DFT results

Task: estimate the DFT-PBE result for a neutral native Ti interstitial in C₅Ti₈ [No. 166] (26 atoms per supercell).
Answer: electronic density of states near the Fermi level (within about 0.4 eV) 0.523 states/eV per atom

Task: estimate the DFT-PBEsol result for the (101̄0) face of FeGeHf [No. 189] (film thickness 11.2 Å) (remark: doubtful).
Answer: electron spin polarization in an energy window around EF -10.86 %

Q: What does HSE06@PBE give for the (112̄0) face of AsGa₃P₂ [No. 156] (film thickness 3.9 Å)?
A: The E_vac − E_CBM is 3.44 eV.

Q: What does DFT-r2SCAN give for Pb₂SeSnTe₂ [No. 44]?
A: The cell volume per atom is 32.4 Å³/atom.

Task: estimate the HSE06@PBE result for the (010) surface of HfZrO4 [Pc] (5.0 Å film).
Answer: calculated energy band gap 5.20 eV

Task: estimate the r²SCAN+D3(BJ) result for γ-gallium monoselenide.
Answer: calculated energy band gap 1.46 eV
In experiments on it, the band gap is 2.0 eV.

Task: estimate the DFT-PBEsol result for a neutral As-on-P antisite in Al3PAsSb [P3m1] (24-atom cell).
Answer: mean radial shift ⟨Δr⟩ of the defect's first neighbours (negative if inward) 0.058 angstrom and largest host-atom relaxation distance 0.080 angstrom

Task: estimate the DFT (LDA) result for the (112̄0) face of wurtzite cadmium(II) sulfide [No. 186] (film thickness 8.4 Å).
Answer: E_vac − E_CBM 4.34 eV
When CdS (P63mc) is measured, the electron affinity is 4.8 eV (single crystal, photoemission).